1. orthorhombic CsCdAuS₂ [Cmme]: HSE06 calculated electronic band gap 3.13 eV [lab value: CsCdAuS2 (phase not stated): band gap 3.0 eV]
2. trigonal molybdenum sulfoselenide [P3̄m1]: HSE06 calculated electronic band gap 1.29 eV [lab value: MoSeS (Janus 1H monolayer, P3m1): optical gap 1.75 eV (monolayer, 77 K, photoluminescence)]
3. tetragonal NaGaTe₂ [I4̄2d]: HSE06 calculated electronic band gap 2.29 eV
4. hexagonal ordered In₀.₂₅Ga₀.₇₅Se [P6₃mc]: DD-r2SCANH with spin-orbit coupling calculated electronic band gap 1.85 eV